First-principles data

compound; symmetry; system; theory; remark; result; measured
HfTa2Si6; C222; -; PET-OMAD-S (machine-learned potential); -; "G_Hill 116.1 GPa; E_VRH 281.7 GPa; Poisson's ratio (Voigt–Reuss–Hill average) 0.214; polycrystalline P-wave velocity 5.999 km/s; transverse sound velocity vt of the polycrystalline aggregate 3.620 km/s; θD^el 485.7 K"; -
PdAl2Si2; P-3m1; -; PET-OMat-S (machine-learned potential); -; "G_Hill 29.82 GPa; E_VRH 80.42 GPa; C11 121.1 GPa; C12 67.79 GPa; C13 76.43 GPa; C33 112.8 GPa"; -
MoVSn2S8; C2/m; -; MACE-MPA-0 (machine-learned potential); -; "G_Hill 22.45 GPa; E_VRH 56.04 GPa"; -
Ga3AlPBi3; Cm; -; PET-MAD-S 1.6 (machine-learned potential); -; "G_Hill 27.77 GPa; E_VRH 69.62 GPa; Poisson's ratio (Voigt–Reuss–Hill average) 0.254; polycrystalline P-wave velocity 3.619 km/s; transverse sound velocity vt of the polycrystalline aggregate 2.079 km/s; θD^el 224.1 K"; -
Mg2AsBr; R3m; -; PET-OMat-S (machine-learned potential); -; "G_Hill 8.95 GPa; E_VRH 23.55 GPa; C11 56.42 GPa; C12 33.22 GPa; C13 8.56 GPa; C33 19.09 GPa"; -
Ni3Ag3Bi2; Pm; -; PET-OMat-S (machine-learned potential); -; "G_Hill 16.63 GPa; E_VRH 46.21 GPa"; -
Mg3Cu5O8; Pm; -; SevenNet-0 (machine-learned potential); -; "G_Hill 17.80 GPa; E_VRH 50.72 GPa; Poisson's ratio (Voigt–Reuss–Hill average) 0.425; polycrystalline P-wave velocity 5.492 km/s; transverse sound velocity vt of the polycrystalline aggregate 1.982 km/s; θD^el 293.7 K"; -
Ga2AlAs3; Cm; -; MACE-MPA-0 (machine-learned potential); -; "G_Hill 32.58 GPa; E_VRH 84.93 GPa"; -
InGaAlP3; P3m1; constrained to the InGaAlAs3 lattice; PET-OMat-S (machine-learned potential); -; "G_Hill 36.31 GPa; E_VRH 82.64 GPa; C11 89.65 GPa; C12 14.37 GPa; C13 9.08 GPa; C33 98.09 GPa"; -
rock-salt tin monosulfide; -; -; r2SCAN+rVV10; -; "G_Hill 33.93 GPa; E_VRH 86.03 GPa; total energy with respect to the Pnma structure 84.60 meV/atom; Poisson's ratio (Voigt–Reuss–Hill average) 0.268; polycrystalline P-wave velocity 4.542 km/s; transverse sound velocity vt of the polycrystalline aggregate 2.558 km/s"; SnS (Pnma): shear modulus = 23.11 GPa (polycrystal, 97% dense, ultrasonic speeds), Young's modulus = 39.6 GPa (ultrasonic pulse echo), Poisson's ratio = 0.37 (ultrasonic pulse echo), longitudinal speed of sound = 3715 m/s, or 3.715 km/s (ultrasonic pulse echo), transverse speed of sound = 1701 m/s (ultrasonic pulse echo)
MnFeAuAl; F-43m; constrained to the MnFeNiAl lattice; MACE-MPA-0 (machine-learned potential); -; "G_Hill 72.26 GPa; E_VRH 200.7 GPa; C11 331.5 GPa; C12 285.2 GPa; C44 147.4 GPa; Poisson's ratio (Voigt–Reuss–Hill average) 0.389"; -
Fe5Co3Ni2; Cmmm; -; EAM (force field); -; "G_Hill 44.26 GPa; E_VRH 120.2 GPa"; -
FeCu; I4_1/amd; -; MACE-MPA-0 (machine-learned potential); -; "G_Hill 55.49 GPa; E_VRH 148.2 GPa; C11 180.7 GPa; C12 131.3 GPa; C13 134.6 GPa; C33 189.7 GPa"; -
BaPbHf2O6; P4/mmm; -; MACE-MPA-0 (machine-learned potential); -; "G_Hill 90.05 GPa; E_VRH 229.3 GPa; C11 308.9 GPa; C12 101.7 GPa; C13 96.04 GPa; C33 309.0 GPa"; -
wurtzite boron nitride; -; -; MACE-MPA-0+D3(BJ) (machine-learned potential); -; "G_Hill 329.5 GPa; E_VRH 788.1 GPa; C11 914.8 GPa; C12 215.7 GPa; C13 144.1 GPa; C33 1052 GPa"; "BN (cubic, F-43m): shear modulus = 405 GPa (polycrystal, 298 K); BN (h-BN, P63/mmc): Young's modulus = 84 GPa (ceramic, 298 K)"
Y2Hf3C4P; R3m; -; PET-MAD-S 1.6 (machine-learned potential); -; "G_Hill 111.9 GPa; E_VRH 267.3 GPa; C11 290.6 GPa; C12 69.47 GPa; C13 81.00 GPa; C33 268.9 GPa"; -
Mn3Fe3Ni2; P4mm; -; SevenNet-0 (machine-learned potential); -; "G_Hill 90.82 GPa; E_VRH 244.5 GPa; C11 305.6 GPa; C12 237.4 GPa; C13 241.0 GPa; C33 340.8 GPa"; -
Ge2SSe; R-3m; -; SevenNet-0 (machine-learned potential); -; "G_Hill 32.45 GPa; E_VRH 81.88 GPa; C11 100.8 GPa; C12 24.41 GPa; C13 47.28 GPa; C33 75.90 GPa"; -
WMoN2; P6_3/mmc; -; MACE-MPA-0 (machine-learned potential); -; "G_Hill 228.7 GPa; E_VRH 589.2 GPa; C11 749.7 GPa; C12 353.6 GPa; C13 252.3 GPa; C33 959.8 GPa"; -
cubic magnesium stannide; -; -; DFT (LDA); doubtful; "G_Hill 32.92 GPa; E_VRH 80.40 GPa; C11 86.96 GPa; C12 28.60 GPa; C44 35.68 GPa; Poisson's ratio (Voigt–Reuss–Hill average) 0.221"; shear modulus = 34.2 GPa (Voigt average from measured stiffnesses), C11 = 82.4 GPa (sound velocities), C12 = 20.8 GPa, C44 = 36.6 GPa (sound velocities)
NbW6; Fmmm; -; PET-MAD-S 1.6 (machine-learned potential); -; "G_Hill 110.1 GPa; E_VRH 281.8 GPa; Poisson's ratio (Voigt–Reuss–Hill average) 0.280; polycrystalline P-wave velocity 4.536 km/s; transverse sound velocity vt of the polycrystalline aggregate 2.509 km/s; θD^el 328.8 K"; -
MgZnO2; I-42d; -; DFT-PBE; -; "G_Hill 43.37 GPa; E_VRH 116.3 GPa; C11 147.2 GPa; C12 108.3 GPa; C13 108.5 GPa"; -
RbK5Br6; C2/m; -; MACE-MPA-0+D3(BJ) (machine-learned potential); -; "G_Hill 8.07 GPa; E_VRH 20.93 GPa"; -
Zr6CAs5; C2/m; -; SevenNet-l3i5 (machine-learned potential); -; "G_Hill 44.36 GPa; E_VRH 117.1 GPa"; -